First-principles data

crystal & space group & system & expt. & theory & remark & result \\
\hline
V6Mo & - & (100) film, about 9 Å thick ({332} on the underlying cubic axes) & - & PBEsol & - & lattice parameter a 4.206 Å; b lattice parameter 4.969 Å; average nearest-neighbour interatomic distance 2.447 Å; separation of the outermost nuclei along the surface normal 7.611 Å \\
Ni$_{3}$W$_{4}$ & Cm, No. 8 & (010) surface plane, 5.3 Å film & - & r²SCAN+rVV10 & doubtful: it includes the strain energy of another functional's geometry & E$_{surf}$ 2.99 J m⁻² \\
chalcopyrite zinc germanium phosphide & - & arsenic-for-zinc substitution (AsZn), 1 in 8 & - & HSE06 & - & substitution energy 3.64 eV \\
Ru$_{4}$Ge$_{3}$Si$_{3}$ & C2, No. 5 & neutral silicon vacancy (VSi) (8-fold site), 40-atom cell, from the pure elements & - & HSE06 & doubtful: it includes the strain energy of another functional's geometry & E$_{form}$ 4.32 eV \\
MgCd2SSe2 & P3m1 & (11-20) surface, 3.9 Å film & - & HSE06 & - & IP 6.46 eV \\
Cu$_{3}$YO$_{4}$ & Pm$\bar{3}$n, No. 223 & neutral interstitial oxygen (O$_{i}$), 32-atom cell, from the pure elements & - & MS0 & doubtful: it includes the strain energy of another functional's geometry & E$_{form}$ 1.13 eV \\
zircon-type scandium vanadate & - & - & optical gap = 3.49 eV (77 K, lowest band of the luminescence excitation spectrum) & PBE0 & - & theoretical maximum gap around the Fermi energy 4.924 eV; theoretical energy gap between occupied and unoccupied states 4.924 eV \\
Rh$_{2}$WMg & P4/mmm, No. 123 & (110) surface plane, 6.1 Å film & - & HSE06 & - & WF 4.41 eV \\
ilmenite-type calcium stannate & - & iron-for-tin substitution (FeSn), 1 in 8 & - & mBEEF & doubtful: it includes the strain energy of another functional's geometry & substitution energy 2.52 eV \\
PtIr & P4/nmm, No. 129 & (100) surface plane, 6.8 Å film & - & r2SCAN & - & E$_{surf}$ 2.57 J m⁻² \\
Pt2AgIrCu4Al12 & Cm & - & - & rev-vdW-DF2 & - & theoretical band-gap energy 0.00 eV \\
Mo$_{6}$VNb & Amm2, No. 38 & zirconium-for-niobium substitution (Zr$_{Nb}$), 1 in 4 & - & r²SCAN+SOC & - & DOS within ~0.4 eV of E$_{F}$ 0.518 states/eV per atom \\
AlIrO$_{4}$ & Cmmm, No. 65 & (100) surface plane, 6.2 Å film & - & HSE06 & doubtful: it includes the strain energy of another functional's geometry & E$_{surf}$ 2.20 J m⁻² \\
Cu$_{4}$Mg$_{2}$Ca & I4/mmm, No. 139 & neutral antisite calcium on the magnesium sublattice (CaMg), 28-atom cell, from the pure elements & - & r²SCAN+D3(BJ)-ATM & - & E$_{form}$ 0.80 eV \\
AuCu3 & I4/mmm & neutral Au vacancy, 32-atom cell & - & BEEF-vdW & - & DOS within ~0.4 eV of E$_{F}$ 0.299 states/eV per atom \\
Bi$_{4}$Ba$_{10}$O$_{3}$ & I4/mmm, No. 139 & lead-for-bismuth substitution (PbBi) (9-fold site), 1 in 8 & - & vdW-DF3-opt2 & - & DOS within ~0.4 eV of E$_{F}$ 0.468 states/eV per atom \\
LaRh2B2N & I4/mmm & - & - & r²SCAN+D3(BJ)-ATM & - & DOS within ~0.4 eV of E$_{F}$ 0.162 states/eV per atom \\
Sc2AsPO6 & R3m & - & - & HSE06 & - & compression modulus 95 GPa \\
InSr$_{2}$ & I4/mmm, No. 139 & neutral indium vacancy (VIn), 27-atom cell & - & r2SCAN & - & mean radial displacement of the defect's first coordination shell (positive outward) 0.011 Å; greatest distance moved by any host atom 0.061 Å \\
VW$_{3}$Se$_{8}$ & P$\bar{6}$m2, No. 187 & - & - & rev-vdW-DF2 & - & DOS within ~0.4 eV of E$_{F}$ 0.204 states/eV per atom; spin polarisation of the electronic states near the Fermi level -12.20 %; highest spin magnetic moment among all atomic sites 0.817 Bohr magnetons \\
Sn$_{2}$AgPdLa & P4/nmm, No. 129 & neutral tin vacancy (VSn) (4-fold site), 30-atom cell, from the pure elements & - & PET-OMat-S (machine-learned potential) & - & E$_{form}$ 1.80 eV \\
Ag3Cd2HgP3S12 & C2 & - & - & LDA & doubtful: it includes the strain energy of another functional's geometry & ΔH$_{f}$ -0.36 eV per atom \\
Mg$_{2}$Ca$_{6}$Sr & P4/mmm, No. 123 & neutral calcium vacancy (VCa) (site 2 of 3), 36-atom cell & - & PBEsol & - & DOS within ~0.4 eV of E$_{F}$ 1.150 states/eV per atom \\
ZrTl$_{2}$Br$_{6}$ & C2/m, No. 12 & (110) surface plane, 11.9 Å film & - & HSE06 & doubtful: the cells may differ in a second way, such as a distortion that only some of them made, so their differences needn't come from the stated change & E$_{vac}$ − E$_{CBM}$ 3.69 eV \\